Computed values

ZrPtSi2 (zirconium platinum silicide) (No. 26) by DFT (r2SCAN) => density of states within about 0.2 eV of the Fermi energy 0.464 states/eV per atom
WSeTe (No. 160), 2D form, thickness of 4 layers by PBE+D3(BJ) (remark: doubtful) => work function Φ 3.14 eV
Cs3RbAu7Sn2 (R3m) by PBE+D3(BJ) => density of states within about 0.4 eV of the Fermi energy 0.257 states/eV per atom
ordered CdS0.5Se0.5 (No. 166) by DFT-PBE => cell parameter a 3.972 Å, cell length c 39.02 Å
wurtzite zinc telluride (No. 186), (10-10) face, 7.4 Å thick layer by DFT-PBEsol => valence band maximum below the vacuum level 5.20 eV [lab value: ZnTe (cubic): ionisation energy = 5.76 eV (298 K, photoelectric threshold)]
TiMoN2 (titanium molybdenum nitride) (No. 174), Nb-for-Mo substitution (site 1 of 3), 16.7% Nb doping by DFT (r2SCAN) => cell parameter a 5.085 Å, cell length c 5.685 Å, average distance from the dopant site to its 6 nearest neighbors 2.151 Å, volume change per atom 0.669 %
ordered Mg0.5Cd0.5Cl2 (No. 12), 2D form, thickness of 2 layers by DFT (LDA) => valence band maximum below the vacuum level 8.24 eV
gold, (111) face, 12.0 Å thick layer by DFT (r2SCAN) => work function Φ 5.22 eV [lab value: work function = 5.31 eV ((111) face)]